{"compound": "CoI3", "space_group": "C2/m, #12", "method": "DFT (LDA)", "computed widest gap near the Fermi level [eV]": 0.465, "computed gap between filled and empty levels [eV]": 0.465}
{"compound": "CsAg3F6", "space_group": "P1, #1", "system": "neutral Ag(i) defect, 30 atoms per supercell", "method": "hybrid DFT (HSE06)", "computed widest gap near the Fermi level [eV]": 1.170, "net spin moment of the cell [μB]": 1, "largest spin moment on one atom [μB]": 0.576}
{"compound": "FeSi-type ruthenium monosilicide", "method": "hybrid DFT (HSE06)", "computed widest gap near the Fermi level [eV]": 0.783, "computed gap between filled and empty levels [eV]": 0.783, "experiment": "band gap = 0.31 eV (activated resistivity)"}
{"compound": "In7AlN8", "space_group": "P3m1, #156", "system": "neutral V(In) defect (site 3 of 7), 48 atoms per supercell", "method": "B3PW91", "remark": "doubtful", "computed widest gap near the Fermi level [eV]": 0.804, "computed gap between filled and empty levels [eV]": 0.804}